First-principles data

ordered Mg0.75Zn0.25Se [No. 221] by PET-OMat-S (machine-learned potential) -> formation energy per atom -1.02 eV/atom
O6 Pb2 Sn1 Ti1 [No. 225] by MS2 -> effective mass of electrons 0.28 m_e
NbWS2Se2 [P3m1], neutral Se vacancy (next to 3 W), 24-atom cell, from the pure elements by PBE+D3(BJ) -> formation enthalpy 3.38 eV
GaPO4 [I-4] by MS2 -> calculated direct band gap 5.252 eV; vs expt.: GaPO4 (P3121): band gap 7.1 eV
Se2 Sn1 Sr1 [No. 166] by HSE06@PBE -> calculated Eg 1.62 eV
(11-20) Na6 Si1 Te1 surface [No. 187], thickness t = 8.0 Å by DFT-PBE -> DOS within ~0.2 eV of EF 0.463 states/eV per atom
KCuF3 [Pm-3m], Au substituting for Cu, 14.3% Au by DFT-PBEsol -> DOS within ~0.4 eV of EF 0.310 states/eV per atom
Ge1 Si13 [No. 160] by MACE-MPA-0 (machine-learned potential) -> modulus of rigidity (Hill average) 48.27 GPa, isotropic Young's modulus in the Voigt–Reuss–Hill (VRH) scheme 121.8 GPa, elastic stiffness coefficient c11 161.0 GPa, elastic stiffness coefficient c12 53.39 GPa, elastic stiffness coefficient c13 41.08 GPa, elastic stiffness coefficient c33 172.2 GPa
CaCu4Pt [P-6m2] by DFT-r2SCAN -> formation energy per atom -0.32 eV/atom
Ba4 Pb1 S8 Sn3 [No. 1] by DFT-r2SCAN -> formation energy per atom -1.52 eV/atom
palladium (Pd) by DFT-PBE -> cell volume per atom 15.5 Å^3/atom; vs expt.: volume 14.75 Å³/atom (diffraction)
antimony(III) telluride (Sb2Te3) [No. 166], free-standing 2D crystal, 2 monolayers by RPBE+D3 -> calculated Eg 0.42 eV; vs expt.: bulk Sb2Te3 (rhombohedral, R-3m): band gap 0.3 eV
(110) Ga1 Li2 Pt1 surface [No. 216], thickness t = 6.3 Å by DFT-PBE -> calculated Eg 0.00 eV
Al1 Ga1 In2 P4 [No. 82], point defect V(In)⁰ (site 1 of 2), 32-atom host supercell by DFT-PBEsol (remark: doubtful) -> cell spin magnetic moment 0.183 μ_B, largest atomic spin magnetic moment 0.019 μ_B
AgCuS2 [P21/c] by DFT-PBE -> formation energy per atom -0.06 eV/atom
Zr2AlN [P63/mmc], (10-10) surface, 14.0 Å film by DFT-PBEsol -> surface energy γ 2.40 J m-2
Ge1 Si5 [No. 10] by PBEsol0 -> calculated Eg 1.73 eV
Ge1 Ir1 Ni3 Si3 [No. 6] by vdW-DF -> DOS within ~0.4 eV of EF 0.288 states/eV per atom
Ga1 Li1 Mg2 [No. 225], point defect V(Li)⁰, pure-element reservoirs, 32-atom supercell by PET-MAD-S 1.6 (machine-learned potential) -> formation enthalpy 0.02 eV
Al1 As6 B5 [No. 6] by DFT-PBEsol -> unit cell dimension a 6.076 Å, b 3.467 Å, c-axis length 8.585 Å, crystal density 4.872 g/cm^3, mean distance to the closest neighbouring atom 2.096 Å, average distance from Al to its 4 nearest neighbors 2.327 Å
ordered Ge0.25Si0.75 [No. 51], point defect V(Ge)⁰, 32-atom cell, Si-rich growth conditions by DFT-r2SCAN -> formation enthalpy 3.86 eV
Cd1 S1 Se1 Zn1 [No. 156], point defect H(i)⁰, pure-element reservoirs, 36-atom supercell by DFT (LDA) (remark: doubtful: it includes the strain energy of another functional's geometry) -> formation enthalpy 1.32 eV
Al3 Cu1 Pt1 [No. 164], point defect Pb(Al) (next to 6 Al, 1 Cu and 4 Pt), substitution level 1/18 by optB86b-vdW (remark: doubtful: it includes the strain energy of another functional's geometry) -> energy of substitution 2.63 eV
(010) ordered Sc0.5In0.5N surface [No. 59], thickness t = 9.0 Å by RPBE (remark: doubtful: it includes the strain energy of another functional's geometry) -> surface energy γ 0.63 J m-2
Cd5 O6 Zn1 [No. 164], point defect Zn(Cd)⁰ (site 2 of 3), pure-element reservoirs, 36-atom supercell by PBE+D3(BJ) (remark: doubtful: it includes the strain energy of another functional's geometry) -> formation enthalpy -0.42 eV
ordered W0.5Mo0.5O3 [No. 6], point defect Ta(W), substitution level 1/4 by DFT (LDA) -> cell spin magnetic moment 0.999 μ_B, largest atomic spin magnetic moment 0.445 μ_B
lead(II) oxide (PbO) [No. 129], free-standing 2D crystal, 1-layer by r²SCAN+rVV10 -> cleavage energy 0.36 J m-2
γ-MgH2 [Pbcn], neutral H vacancy, 24-atom cell, H-rich by DFT-PBE -> formation enthalpy 1.30 eV
(11-20) anti-NiAs-type niobium nitride surface, thickness t = 7.5 Å by DFT-PBE -> mean distance to the closest neighbouring atom 2.110 Å, height difference between the highest and lowest nuclei in the film 5.918 Å, smallest interatomic separation 2.023 Å
Cd2 Mg1 Se3 [No. 4], point defect Sb(Mg), substitution level 1/4 by DFT-r2SCAN -> unit cell dimension a 4.345 Å, b 7.053 Å, c-axis length 11.44 Å, mean dopant-site bond length (CN = 4) 2.891 Å, ΔV/V (per-atom volumes) 2.584 %
Mo4SSe7 [Cm], neutral Mo vacancy (site 3 of 4), 24-atom cell by HSE03 (remark: doubtful: the step to a band edge, which was taken from another method's bands, may not hold here) -> calculated occupied-unoccupied gap 0.000 eV
Nb2MoSi6 [C222], neutral Nb vacancy, 36-atom cell by DFT-r2SCAN -> mean outward NN displacement Δr around the defect -0.088 Å, maximum atomic displacement in the host lattice 0.168 Å